zinc blende TeZn | r2SCAN+D4 | calculated band gap: 1.9 eV; vs experimental value: band gap = 2.25 eV (cubic, 300 K)
monoclinic Hg3O5Si [P21/m, #11] | r2SCAN+rVV10 | calculated band gap: 0.9 eV
orthorhombic Cu4Ge4Nd3 [Immm, #71] | r2SCAN meta-GGA (remark: 4f levels left out) | calculated band gap: 0.0 eV
monoclinic Li2O3Pd [C2/m, #12] | HSE06 hybrid DFT | calculated band gap: 3.2 eV; vs experimental value: band gap = 2.29 eV (UV-vis diffuse reflectance)
monoclinic N4Nb2Th [C2/m, #12] | r2SCAN meta-GGA | calculated band gap: 0.0 eV
RaCaSbH [P4/nmm] | r2SCAN meta-GGA | calculated band gap: 0.9 eV
TlAs2O6 [P-31m] | HSE06 hybrid DFT | calculated band gap: 2.2 eV
trigonal AlBaHSi [P3m1, #156] | HSE06 hybrid DFT | calculated band gap: 1.2 eV